First-principles data

At the DFT-PBEsol level, NaO₃Sb [R3̄] (on the lattice of NaBiO3) shows an electron effective mass of 0.36 m_e.

According to DFT-PBEsol, a sheet of Bi2S3 has a calculated Eg^dir of 1.382 eV.

According to r2SCAN+D3(BJ), CuS [P63mc] has a calculated energy band gap of 0.00 eV.

According to GFN1-xTB (tight binding), ordered InP₀.₂As₀.₈ [Cm] (-3% biaxial strain in the (001) plane) has a cell volume per atom of 27.1 Å3/atom.

At the LAK level, GaIn₂ [Fmmm] (Fmm2 order) shows a N(E) within ~0.4 eV of EF of 0.400 states/eV per atom.

At the PBE+D3(BJ) level, ordered W₀.₂₅Mo₀.₇₅S₂ [Imm2] (+1.5% uniaxial strain along [100]) shows a lattice constant a of 3.197 Å, a unit cell dimension b of 24.12 Å, a c-axis lattice parameter of 5.437 Å, a ρ_calc of 5.769 g/cm3, a mean NN distance of 2.397 Å and a shortest S–neighbor distance in the first coordination shell of 2.395 Å.

At the MACE-MPA-0 (machine-learned potential) level, CHf [P6₃/mmc] shows a bulk elastic modulus of 208 GPa. Experimentally, CHf (B1 NaCl, Fm-3m) has a bulk modulus of 242 GPa (298 K).

At the DFT-PBEsol level, Gd₂Ge₂Mg [P4/mbm] shows a magnetic moment per atom of 2.83 μB per atom.

According to DFT-PBEsol, hexagonal Mg₂Ni [P6₂22] (-1% biaxial strain in the (11-20) plane) has a lattice strain Δd/d0 of the (112̄0) planes of 0.663 %.

At the DFT-PBEsol level, beta-Co shows a cell volume per atom of 10.4 Å3/atom. As measured, it has a volume of 11.13 Å³/atom (diffraction).

At the rSCAN level, ZrN [P63/mmc] shows a cell volume per atom of 12.0 Å3/atom. Experimentally, ZrN (Fm-3m) has a volume of 11.99 Å³/atom (diffraction).

According to GW (G₀W₀@PBE), marcasite FeS2 [Pnnm] (+2% biaxial strain in the (001) plane, other dimensions held) has a calculated Eg^dir of 0.963 eV.

At the DFT-PBE level, AsB₃NSb [P3m1] shows a calculated energy band gap of 0.00 eV.

According to DFT-PBEsol, AlGaN₃Y [Imm2] (+2.4% biaxial strain in the (001) plane) has an E(ε) − E(0) of 16.15 meV atom⁻¹ and a direction-averaged in-plane stress σip (positive for tension) of 9.740 GPa.

According to WC+SOC, Ni [Fm-3m] has a magnetic moment per atom of 0.57 μB per atom. When it is measured, the saturation moment per atom is 0.6 μB (bulk).

According to Stillinger-Weber (force field), ordered Cd₀.₅Hg₀.₅S [P4̄m2] (+6.75% shear strain between [110] and [001]) (remark: without LO-TO splitting) has an ω_max(Γ) of 367 cm⁻¹.

At the PET-OMAD-S (machine-learned potential) level, AuCo₄InS₈ [F4̄3m] (at 4 GPa) shows a cell volume per atom of 15.7 Å3/atom.

At the DFT-PBEsol level, C₂NbSi₂TiZr₂ [Pmm2] (+0.8% biaxial strain in the (010) plane) shows a calculated energy band gap of 0.00 eV.

At the DFT-PBE level, bcc Au shows a cell volume per atom of 18.0 Å3/atom. When Au (Fm-3m) is measured, the volume is 16.96 Å³/atom (diffraction).

According to hybrid DFT (HSE06), MnPTe₃ [C2] has a maximum site-projected spin moment of 3.814 μB.

At the DFT-PBEsol level, Mn₂PdPt [Pmmm] (remark: doubtful: it includes the strain energy of another functional's geometry) shows a formation energy of -0.40 eV/atom.

According to PBEsol+D3, Al₂GaN₃ [P6₃mc] (remark: doubtful: it includes the strain energy of another functional's geometry) has a total energy minus that of the P3m1 configuration in which 17% of pairs are unlike of 0.316 meV atom⁻¹.

According to DFT-PBE, rutile O₂Sn [P4₂/mnm] (+2.25% shear strain between [100] and [001]) has a lowest Γ-point phonon frequency excluding acoustic modes (imaginary reported as negative) of 108.7 cm⁻¹.

According to r2SCAN+D3(BJ), Hg₂O₄S [P2/c] (-3% biaxial strain in the (001) plane, other dimensions held) has an electron effective mass of 0.39 m_e.

According to DFT-PBE, AgTeTl [Pnma] (remark: doubtful) has an electron effective mass of 0.18 m_e.

According to EAM (force field), Co₁₁Ta₅ [P4mm] has a GH of 78.37 GPa, a modulus of elasticity (Hill average) of 210.8 GPa, an elastic stiffness constant C11 of 289.8 GPa, an elastic stiffness constant C12 of 207.5 GPa, an elastic stiffness constant C13 of 193.2 GPa and an elastic stiffness constant C33 of 274.6 GPa.

At the HSE06@PBE level, ordered In₀.₄Ga₀.₆P₀.₄As₀.₆ [Cm] shows a calculated Eg^dir of 1.216 eV.

At the MACE-MPA-0 (machine-learned potential) level, alpha-Sc shows a GH of 28.41 GPa, a modulus of elasticity (Hill average) of 68.74 GPa, an elastic stiffness constant C11 of 72.14 GPa, an elastic stiffness constant C12 of 13.44 GPa, an elastic stiffness constant C13 of 25.21 GPa and an elastic stiffness constant C33 of 87.92 GPa. As measured, it has a shear modulus of 29.1 GPa (α, close-packed hexagonal, 300 K), a Young's modulus of 75.2 GPa (α, hcp, 300 K), a C11 of 99.3 GPa (295 K, measured values compiled by Hearmon), a C12 of 39.7 GPa (hcp, 300 K), a C13 of 29.4 GPa (α, close-packed hexagonal, single crystal, 300 K) and a C33 of 107 GPa (295 K, measured values compiled by Hearmon).

According to PET-OMat-S (machine-learned potential), IrSn2 [Fm-3m] (at 1 GPa) (remark: without LO-TO splitting) has an ω_max(Γ) of 142 cm⁻¹.

According to HSE06@PBE, ordered Al₀.₇₅Ga₀.₂₅N [Pm3̄m] (at 4 GPa) has a calculated Eg^dir of 3.367 eV. Experimentally, Al0.75Ga0.25N (alloy, wurtzite, P63mc) has a band gap of 5.25 eV (film, 300 K, deep-UV photoluminescence).

At the DFT (LDA) level, Hf4AlN3 [P63/mmc] shows a N(E) within ~0.4 eV of EF of 0.228 states/eV per atom.

According to DFT (LDA), CuCl2 [R-3m] has a N(E) within ~0.2 eV of EF of 1.899 states/eV per atom, an average Fermi velocity of 1.449 10⁵ m/s and a maximum site-projected spin moment of 0.000 μB. As measured, CuCl2 (C2/m) has an ordered moment of 0.5 μB (for Cu, at 2 K, by neutron diffraction, on a powder).